Crystal & Space group & Case & experiment & Functional & Remark & Calculated minimum direct band gap [eV] \\
\hline
InGa4P5 & Imm2 & (100) surface, 5.9 Å film & - & HSE06@PBE & - & 1.403 \\
gamma-tellurium dioxide & - & (001) facet, 13.2 Å thick & bulk TeO2 (alpha-TeO2 (paratellurite), P41212): smallest direct gap 3.79 eV (powder, diffuse reflectance spectroscopy) & DFT (PBE) & - & 3.050 \\
tetragonal Bi$_{2}$O$_{2}$Se (bismuth oxyselenide) & I4/mmm, no. 139 & (101) facet, 7.4 Å thick & - & DFT (PBE) & - & 1.694 \\
3C-gallium phosphide & - & (110) facet, 3.9 Å thick & bulk GaP (F-43m): smallest direct gap 2.74 eV (gap at the Γ point) & HSE06@PBE & - & 2.833 \\
rhombohedral InCu$_{3}$O$_{2}$ & R$\bar{3}$m, no. 166 & (0001) facet, 13.0 Å thick & - & PBE+D3 & - & 0.296 \\
monoclinic Hf$_{2}$SSe$_{3}$ & Pm, no. 6 & - & Hf2SSe3 (alloy, P-3m1): band gap 1.35 eV (300 K, optical absorption edge) & HSE06@PBE & - & 1.544 \\
rhombohedral InAlO$_{3}$ & R3c, no. 161 & (11$\bar{2}$0) facet, 7.7 Å thick & - & HSE06@PBE & - & 3.308 \\
monoclinic WSSe & Cm, no. 8 & - & WSSe (alloy, P63/mmc): optical gap 1.77 eV (1 layer, micro-photoluminescence peak) & r2SCAN+D3(BJ) & - & 1.681 \\
trigonal Pb$_{2}$SSe & P3m1, no. 156 & (11$\bar{2}$0) facet, 6.3 Å thick & bulk PbS0.5Se0.5 (alloy, Fm-3m): band gap 0.33 eV (300 K) & optB88-vdW & - & 0.640 \\
trigonal Al$_{3}$PAs$_{2}$ & P3m1, no. 156 & (11$\bar{2}$0) facet, 4.0 Å thick & - & HSEsol & - & 2.924 \\
tetragonal magnesium fluoride & - & (110) facet, 9.8 Å thick & bulk MgF2 (P42/mnm): band gap 12.4 eV (reflectance) & r2SCAN+D4 & - & 6.883 \\
rhombohedral AlBAs$_{2}$ & R3m, no. 160 & (11$\bar{2}$0) facet, 13.0 Å thick & - & DFT (r2SCAN) & - & 1.060 \\
Hf2S3Se & Cm & - & - & r2SCAN+rVV10 & - & 1.010 \\
monoclinic BiSbSeTe$_{2}$ & P2$_{1}$/m, no. 11 & - & - & r2SCAN+rVV10 & - & 0.343 \\
trigonal InAlP$_{2}$ & P3m1, no. 156 & (11$\bar{2}$0) facet, 8.0 Å thick & Al0.5In0.5P (alloy, F-43m): smallest direct gap 2.61 eV (film, 6e+17 carriers per cm³, p-type cladding layer in laser structure, photoreflectance) & hybrid DFT (HSE06) & - & 2.600 \\
tetragonal ScInN$_{2}$ & P4/mmm, no. 123 & (110) facet, 9.1 Å thick & - & DFT (PBE) & doubtful: the gap is so narrow that the bands may be crossed or inverted & 0.652 \\
chalcopyrite CuInS2 & I-42d & (110) surface, 7.8 Å film & bulk CuInS2 (chalcopyrite, I-42d): band gap 1.5 eV (298 K) & hybrid DFT (HSE06) & - & 1.750 \\
SiSn & F-43m & (110) surface, 6.4 Å film, hydrogen-capped & - & DFT (PBE) & - & 1.488 \\
tetragonal BeZnO$_{2}$ & I$\bar{4}$2d, no. 122 & (110) facet, 4.5 Å thick & - & HSE06@PBE & - & 4.666 \\
defect stannite zinc indium selenide & I$\bar{4}$2m, no. 121 & (101) facet, 5.1 Å thick & ZnIn2Se4 (I-42m): band gap 1.86 eV (film, 10 K, optical absorption) & PBE+D3 & - & 1.669 \\
monoclinic WMo$_{3}$S$_{8}$ & Pm, no. 6 & - & - & HSE06@PBE & - & 1.723 \\
rutile TiO2 & P42/mnm & (100) surface, 4.6 Å film & bulk TiO2 (rutile, P42/mnm): smallest direct gap 3.2 eV & HSEsol & - & 4.894 \\
3C-SiC & F-43m & (110) surface, 15.4 Å film, hydrogen-capped & bulk SiC (3C, F-43m): smallest direct gap 6.0 eV (298 K) & HSE06@PBE & - & 2.643 \\
MgZnO2 & R3m & (11-20) surface, 6.5 Å film & MgZnO2 (alloy, P63mc): band gap 4.5 eV (film) & HSE06@PBE & - & 3.792 \\
trigonal Al$_{2}$PAs & P3m1, no. 156 & (11$\bar{2}$0) facet, 11.8 Å thick & - & hybrid DFT (HSE06) & - & 2.316 \\
beta-Y2Si2O7 & C2/m & - & - & PBE0@PBE & - & 7.481 \\
wurtzite magnesium telluride & - & - & band gap 3.49 eV (β, wurtzite, direct) & DFT (PBE) & - & 2.503 \\
monoclinic HfZrS$_{4}$ & P2/m, no. 10 & - & - & PBE+D3(BJ) & - & 0.902 \\
tetragonal GeSiO$_{4}$ & P$\bar{4}$2$_{1}$m, no. 113 & (001) facet, 5.6 Å thick & - & DFT (PBEsol) & - & 3.179 \\
rhombohedral InGaZnO$_{4}$ (IGZO) & R3m, no. 160 & (11$\bar{2}$0) facet, 5.0 Å thick & bulk InGaZnO4 (R-3m): band gap 3.5 eV (single crystal) & PBE+D3(BJ) & - & 1.217 \\
RbLi2H3 & P-3m1 & (11-20) surface, 6.7 Å film & - & hybrid DFT (HSE06) & doubtful: the cells may differ in a second way, such as a distortion that only some of them made, so their differences needn't come from the stated change & 3.353 \\
monoclinic GaAlO3 & C2/m & (100) surface, 17.7 Å film & GaAlO3 (alloy, R-3c): band gap 6.45 eV (film, XPS energy-loss onset) & HSE06@PBE & - & 5.159 \\